Computed values

According to rev-vdW-DF2, Sb2O3 in P21/m (at 6 GPa) has a calculated lowest direct band-gap energy E_dir of 2.349 eV. Experiment gives Sb2O3 (orthorhombic, Pccn) at ambient pressure an optical gap of 3.3 eV.

At the rev-vdW-DF2 level, HgBrI in Cmc2_1, #36 shows a cell volume per atom of 35.8 Å3/atom.

According to SevenNet-l3i5 (machine-learned potential), Ba2PdO2F2 in I4/mmm, #139 has a cell volume per atom of 18.1 Å3/atom. As measured, Ba2PdO2F2 (I4/mmm) has a volume of 17.19 Å³/atom (diffraction).

According to HSE06, HfTiTl4Al6 in Amm2, #38 has a density of states within about 0.4 eV of the Fermi energy of 0.362 states/eV per atom.